Calculated properties

Crystal & Symmetry & System & experiment & Functional & Cell volume per atom [Å3/atom] \\
\hline
GaInSe₂ & I222 & +1.2% biaxial strain in the (001) plane & - & DFT-PBEsol & 24.7 \\
S₄TaW & P6̄m2 & +0.5% biaxial strain in the (0001) plane & - & optB88-vdW & 19.3 \\
C₃Ge₅ & P3m1 & - & - & PET-OMat-S (machine-learned potential) & 15.3 \\
KLaO₆Zr₂ & Pmm2 & - & - & MACE-MPA-0 (machine-learned potential) & 14.8 \\
Au₂BiO₄Sc & P3̄m1 & -1.5% biaxial strain in the (0001) plane & - & DFT-r2SCAN & 15.7 \\
CdF₈Mg₃ & C2/m & - & - & DFT-PBEsol & 12.0 \\
Sr6Ru2ZnO12 & C2/m & +2.25% biaxial strain in the (001) plane & - & PET-OMat-S (machine-learned potential) & 14.7 \\
ilmenite-type lithium niobate & - & -1.2% biaxial strain in the (0001) plane & unstrained LiNbO3 (R-3): volume 11.26 Å³/atom (diffraction) & DFT-PBE & 11.4 \\
HfO₈Zr₃ & Amm2 & -1% biaxial strain in the (001) plane & - & DFT-r2SCAN & 11.0 \\
CrN₂Ta & P6̄m2 & at 6 GPa & - & DFT-PBEsol & 9.3 \\
Au₇In₃ & C2 & - & Au7In3 (P-3): volume 18.32 Å³/atom (diffraction) & revTPSS & 18.2 \\
SnCdHgSe3 & P3m1 & - & - & DFT-PBEsol & 31.1 \\
Ge₂NiRu & Pmn2₁ & - & - & CHGNet 0.3.0 (machine-learned potential) & 14.5 \\
Ge₄Si₃Sn & Amm2 & at 3 GPa & - & PET-MAD-S 1.6 (machine-learned potential) & 22.2 \\
SSeZn₂ & P3m1 & P3m1 order with 38% unlike pairs & - & PET-OMat-S (machine-learned potential) & 21.9 \\
AlC₃Mo₄ & P6₃/mmc & - & - & DFT-r2SCAN & 12.1 \\